At the LDA level, CuGaSeTe (No. 24) shows a calculated minimum vertical band gap of 0.155 eV. Measurements on CuGaSeTe (I-42d) find a band gap of 1.5 eV (film, optical transmittance and reflectance). According to PBEsol, Be2RuPt (P4/mmm) has a near-Fermi-level density of states (DOS, window half-width ≈ 0.2 eV) of 0.594 states/eV per atom, an average Fermi velocity of 4.950 10⁵ m/s, a G$_{VRH}$ of 114.6 GPa, a modulus of elasticity (Hill average) of 296.3 GPa, an elastic constant C$_{11}$ of 389.9 GPa and an elastic constant C$_{12}$ of 180.2 GPa.